Calculated properties

La2ScAlO6 [Fm-3m, cubic], in the La2FeAlO6 lattice by PBEsol -> computed smallest direct gap 3.255 eV
Mg2HfPbO6 [Amm2, orthorhombic] by GW (G0W0@PBE) -> computed smallest direct gap 2.132 eV
InGa3O6 [Cm], +3.6% biaxial strain in the (100) plane by HSE06@PBE -> computed smallest direct gap 2.884 eV [observed: In0.5Ga1.5O3 (alloy, monoclinic beta-Ga2O3 type (dominant), C2/m): band gap = 4.55 eV (film)]
Na2Hf3Cl8 [R3m], +4.5% biaxial strain in the (11-20) plane by rev-vdW-DF2 (remark: doubtful: the gap is so narrow that the bands may be crossed or inverted) -> computed smallest direct gap 0.359 eV
wurtzite ZnSe [P63mc] by PBE0 -> computed smallest direct gap 2.699 eV [observed: band gap = 2.79 eV (wurtzite, 0 K)]
Rb2Te [P63/mmc], at 4.5 GPa by LDA -> computed smallest direct gap 1.856 eV
Cs2SnBr2I4 [Imm2, orthorhombic], +1.6% strain along [001], no Poisson relaxation by HSE06@PBE -> computed smallest direct gap 1.281 eV [observed: Cs2SnBr2I4 (alloy, Fm-3m): band gap = 1.4 eV (film, from diffuse reflectance spectra)]
Sn2GeSiO8 [C2], +0.75% biaxial strain in the (100) plane by PBE -> computed smallest direct gap 2.787 eV
Li2CdSnS4 [I-42m, tetragonal] by PBEsol+D3 -> computed smallest direct gap 1.891 eV [observed: Li2CdSnS4 (Pmn21): band gap = 3.26 eV (powder, diffuse reflectance)]
Ge3N4 [I-43d, cubic] by PBE0@PBE -> computed smallest direct gap 4.226 eV
zinc blende SiGe [F-43m, cubic], +1.6% biaxial strain parallel to (110) by GW (G0W0@PBE) -> computed smallest direct gap 2.118 eV
La2SSe2 [P-6m2, hexagonal] by HSE06@PBE -> computed smallest direct gap 2.425 eV
Mg3PAs [Pmm2, orthorhombic], -3% biaxial strain parallel to (010) by HSEsol -> computed smallest direct gap 1.432 eV
w-BN [P63mc, hexagonal], uniaxially strained by -2% along [11-20] by PBE+D3(BJ) -> computed smallest direct gap 8.166 eV [observed: BN (hexagonal (layered), P63/mmc): smallest direct gap = 6.42 eV (film, 300 K, photocurrent excitation spectroscopy)]
HfZrO4 [Pmmn, orthorhombic], under biaxial strain of +1.6% in the (001) plane, other dimensions fixed by PBE -> computed smallest direct gap 4.122 eV
PbTi2SnO6 [R32] by PBE -> computed smallest direct gap 1.121 eV
akimotoite (MgSiO3), -1.5% biaxial strain parallel to (0001) by HSE06+D3(BJ)-ATM -> computed smallest direct gap 8.451 eV [observed: unstrained MgSiO3 (enstatite, Pbca): band gap = 8.8 eV (300 K, normal-incidence specular reflectance)]
MgZnGe2O6 [R3], -2.4% uniaxial strain along [11-20], other dimensions held by HSE06@PBE -> computed smallest direct gap 5.146 eV
WMoS2Se2 [P-3m1, trigonal], uniaxially strained by -1% along [1-100] by LDA -> computed smallest direct gap 1.315 eV [observed: WMoS2Se2 (alloy, P63/mmc): optical gap = 1.74 eV (nanostructure, UV-Vis absorbance)]
Zr2Sn2S7Se [P3m1, trigonal], pressure: 1 GPa by r2SCAN+D3(BJ) -> computed smallest direct gap 1.392 eV
HgZn3S3Se [P3m1] by HSE06@PBE -> computed smallest direct gap 1.907 eV
BiSc3Se2Te4 [R3m, rhombohedral] by LDA (remark: doubtful: the gap is so narrow that the bands may be crossed or inverted) -> computed smallest direct gap 0.648 eV
CdZnS2 [P-4m2, tetragonal] by PBE0 -> computed smallest direct gap 3.345 eV
MgScGaO4 [R3m, rhombohedral], uniaxially strained by +4.5% along [0001] by r2SCAN0 -> computed smallest direct gap 5.606 eV
orthorhombic FeSe2, -1% biaxial strain parallel to (010) by LDA+U -> computed smallest direct gap 1.407 eV
MgZn3S4 [P3m1, trigonal], uniaxially strained by -2.4% along [0001] by PBEsol -> computed smallest direct gap 2.312 eV [observed: Zn0.75Mg0.25S (alloy, P63mc): band gap = 3.95 eV (film, 300 K, optical transmission)]
In2AlGaTe6 [P1] by PBE0@PBE -> computed smallest direct gap 1.990 eV
CdZn3S3Se [R3m, rhombohedral], +1% biaxial strain parallel to (0001) by PBE+D3 -> computed smallest direct gap 1.442 eV
α-quartz SiO2 [P3121] by PBE -> computed smallest direct gap 5.968 eV [observed: SiO2 (P42/mnm): optical gap = 8.75 eV (single crystal, 290 K, optical absorption threshold)]
cubic CdSe [F-43m, cubic], +1% strain along [110], no Poisson relaxation by LDA -> computed smallest direct gap 0.327 eV [observed: unstrained CdSe (sphalerite, F-43m): band gap = 1.7 eV (300 K, direct)]
KFeTe2 [C2/c, monoclinic] by HSE06 -> computed smallest direct gap 1.406 eV, largest atomic spin magnetic moment 3.572 μ_B
SnGeO4 [Cmmm, orthorhombic], uniaxially strained by +1.5% along [001] by WC -> computed smallest direct gap 0.853 eV